First-principles data

Q: What does SevenNet-l3i5 (machine-learned potential) give for CuNi3Rh3 in No. 8?
A: The shear modulus (Hill average) is 66.44 GPa, the Young's modulus (Hill average) is 180.0 GPa, the Poisson's ratio (Hill average) is 0.355, the longitudinal speed of sound in a polycrystal is 5.343 km/s, the transverse speed of sound in a polycrystal is 2.535 km/s and the elastic Debye temperature is 365.1 K.

Experimentally, unstrained Cu4Pd (P42/m) has a volume of 12.44 Å³/atom (diffraction).
Task: estimate the PET-MAD-S 1.6 (machine-learned potential) result for Cu4Pd in No. 84 (+1.2% biaxial strain parallel to (001)).
Answer: volume 12.3 Å³/atom

Q: What does r2SCAN give for Ni4Ta3 in No. 139?
A: The formation energy is -0.27 eV/atom.

Q: What does PET-OMat-S (machine-learned potential) give for Mg3Lu4Al in P4/mmm (+2.4% biaxial strain in the (001) plane, other dimensions held)?
A: The energy relative to the unstrained cell is 8.796 meV/atom and the mean in-plane stress, positive in tension is 2.270 GPa.

Q: What does HSE06+D3 give for CuC2N3 in No. 63 (uniaxially strained by +2% along [001], zero transverse strain)?
A: The theoretical band gap is 3.88 eV.

Q: What does LDA give for AuFe4GeC2 in No. 187?
A: The net magnetic moment is 0.48 μB/atom.

Task: estimate the revPBE0 result for SnCa6SiO2 in No. 123 (67% unlike-species pairs, P4/mmm ordering) (remark: doubtful: it includes the strain energy of another functional's geometry).
Answer: energy relative to the Fm-3m order -2.164 meV/atom

In the lab, SiO2 (amorphous) shows an electron mass of 0.5 m_e (film, tunnelling effective mass, thermally grown thin oxide, Fowler-Nordheim tunnelling).
Task: estimate the LDA result for β-cristobalite SiO2 in No. 122 (+1.2% biaxial strain parallel to (100)).
Answer: mean electron effective mass 0.67 m_e

Q: What does r2SCAN give for Ga3Ni2Mg2 in No. 12?
A: The formation energy is -0.37 eV/atom.

In experiments on SrSiO3 (C2/c), the volume is 14.87 Å³/atom (293 K, diffraction).
Task: estimate the rSCAN result for cubic perovskite SrSiO3.
Answer: volume 9.8 Å³/atom

Q: What does r2SCAN give for CuMgBa6 in No. 139?
A: The bulk modulus is 11 GPa.

Q: What does HSE06 give for WTa3C4 in No. 221?
A: The formation energy is -0.46 eV/atom.